Computed values

MACE-MPA-0 (machine-learned potential) predicts that rhombohedral Hf7Sr2O16 (R-3) (-2.25% biaxial strain in the (0001) plane) has a volume per atom of 12.4 Å3/atom. PBE gives orthorhombic FeMgO2 (Pmmm) (+1% biaxial strain in the (001) plane) a volume per atom of 10.0 Å3/atom. PBE predicts that monoclinic Pt4GeSi3 (Pm) (+0.5% biaxial strain in the (001) plane) has a volume per atom of 15.8 Å3/atom. PBE gives Lu6AuCd (Pm-3) (at 4 GPa) a volume per atom of 24.2 Å3/atom. SevenNet-0 (machine-learned potential) predicts that orthorhombic Mo2Nb3CN4 (Amm2) has a volume per atom of 10.9 Å3/atom. rev-vdW-DF2 predicts that ScGe2SbSe5 (P3m1) (+3% uniaxial strain along [1-100]) has a volume per atom of 24.5 Å3/atom. SCAN predicts that Al3P2As (P3m1) has a volume per atom of 21.2 Å3/atom. PBE gives rhombohedral NiCdSe2 (R3m) (+1.6% biaxial strain in the (0001) plane) a volume per atom of 24.5 Å3/atom. PBE predicts that orthorhombic PtIrTaW (Pmm2) has a volume per atom of 15.8 Å3/atom. SCAN gives tetragonal AlGaIn2N4 (P-4m2) a volume per atom of 13.0 Å3/atom. rigid-ion Morse (force field) gives Gd2Sn2O7 (Fd-3m) (-3% biaxial strain in the (001) plane) a volume per atom of 12.9 Å3/atom. PBE predicts that trigonal Mg4GeSnO8 (P3m1) has a volume per atom of 11.9 Å3/atom. GFN1-xTB (tight binding) predicts that rhombohedral Sn3GeSi (R3m) (-2% biaxial strain in the (0001) plane) has a volume per atom of 28.6 Å3/atom. SevenNet-0 (machine-learned potential) gives monoclinic TaMnO2S2 (Pm) (at 8 GPa) (remark: doubtful: it relaxed to a cell whose proportions differ from the given one's by over 8%) a volume per atom of 13.7 Å3/atom. PBE predicts that cubic Pb2MgTeO6 (Fm-3m) has a volume per atom of 13.2 Å3/atom. Experimentally, it has a volume of 12.72 Å³/atom (diffraction). Stillinger-Weber (force field) gives wurtzite ZnSe (P63mc) (+0.5% uniaxial strain along [0001]) a volume per atom of 22.8 Å3/atom. In the lab, unstrained ZnSe (P63mc) shows a volume of 22.39 Å³/atom (diffraction).